Calculated properties

Compound & Space group & System & Theory & Result & experiment \\
\hline
Zr$_7$N$_8$ & P$\bar{1}$, No. 2 & Cu in an interstitial position & DFT (r2SCAN) & binding energy of one added Cu atom -1.09 eV; volume that one added Cu atom takes up 1.8 Å³; change of the cell's net moment with one Cu atom added 0.00 μB & - \\
brannerite-type V$_2$MgO$_6$ & C2/m, No. 12 & - & hybrid DFT (HSE06) & computed band gap 4.16 eV & - \\
La3SbS6 & P21 & - & r2SCAN+rVV10 & volume 26.9 Å³ per atom & - \\
Ru16Si15Sb & Fm-3m & - & DFT (r2SCAN) & bulk modulus 269 GPa & - \\
Bi24V2O41 & P222 & - & DFT (r2SCAN) & shear modulus 28 GPa; Young's modulus 73 GPa & - \\
AgC$_2$O$_2$ & P2$_1$/c, No. 14 & - & r2SCAN+rVV10 & density 4.61 g/cm³; energy above competing phases 432 meV/atom; cohesive energy 5.26 eV/atom & - \\
CuPt$_5$ & Cmmm, No. 65 & - & DFT (r2SCAN) & net magnetic moment 0.00 μB per atom & - \\
In$_5$RhCe & P4/mmm, No. 123 & - & DFT (r2SCAN) & formation energy -0.57 eV per atom & - \\
WCaBa$_2$O$_6$ & Fm$\bar{3}$m, No. 225 & - & PBE0 & computed least direct gap 5.12 eV; density 6.67 g/cm³; energy above competing phases -63 meV/atom & WCaBa2O6 (I4/m): band gap = 3.6 eV (powder, diffuse reflectance) \\
CrRh7 & Fm-3m & - & DFT (r2SCAN) & net magnetic moment 0.21 μB per atom & - \\
MgCu$_2$O$_4$ & I4$_1$/amd, No. 141 & - & hybrid DFT (HSE06) & computed band gap 2.45 eV & - \\
Cd$_2$CaP$_2$ & P$\bar{3}$m1, No. 164 & - & HSE06 with spin-orbit coupling where it matters, averaged at 300 K, over all directions & mean hole mass in HSE06 0.57 mₑ & - \\
Co$_9$Si$_4$B$_2$ & I$\bar{4}$2m, No. 121 & interstitial B & DFT (r2SCAN) & volume that one added B atom takes up 4.8 Å³; change of the cell's net moment with one B atom added 0.74 μB & - \\
Ga$_2$SiSe & I$\bar{4}$2d, No. 122 & H in an interstitial position & the study of a defect (r2SCAN, against HSE06's band edges) & defect's formation energy in mid-gap, under the growth that favours it 1.66 eV & - \\
AgHf$_2$N & P6$_3$/mmc, No. 194 & - & DFT (r2SCAN) & formation energy -0.93 eV per atom & - \\
BaCaGdBiO6 & P-1 & (1-10) surface & DFT (r2SCAN) & surface energy 0.99 J/m² & - \\
Cd$_3$Pd$_{12}$Mg & Im$\bar{3}$m, No. 229 & - & DFT (r2SCAN) & density 10.82 g/cm³; energy above competing phases 21 meV/atom; cohesive energy 3.70 eV/atom; states at Fermi level 0.93 per eV per atom & - \\
Y$_2$Ga$_3$Al$_3$B$_8$O$_{24}$ & P1, No. 1 & - & DFT (r2SCAN) & net magnetic moment 0.00 μB per atom & - \\
cinnabar-type HgSe & - & Cu-for-Hg substitution & the study of a defect (r2SCAN+rVV10, against HSE06's band edges, with one trapped carrier's self-interaction removed) & defect's formation energy in mid-gap, under the growth that favours it 0.59 eV & - \\
Ca$_3$BO$_3$As (11$\bar{2}$4) surface & P6$_3$/mmc, No. 194 & - & band alignment in G0W0 (on r2SCAN's bands) & ionisation energy by G0W0 3.87 eV; electron affinity by G0W0 0.16 eV & - \\
Co$_3$Mn$_5$ (130) surface & Cmmm, No. 65 & - & DFT (r2SCAN) & surface energy 2.34 J/m² & - \\
Pd$_4$KCs$_7$I$_{24}$ & I$\bar{4}$2m, No. 121 & - & HSEsol & density 5.14 g/cm³; energy above competing phases 8 meV/atom & - \\
TaZn$_2$N$_3$ & Cmc2$_1$, No. 36 & - & DD-r2SCANH with spin-orbit coupling & computed band gap 3.76 eV & TaZn2N3 (alloy, P63mc): band gap = 2.4 eV (film, UV-Vis absorption) \\
TaO$_2$ (100) surface & P2$_1$/c, No. 14 & - & DFT (r2SCAN) & surface energy 1.41 J/m² & - \\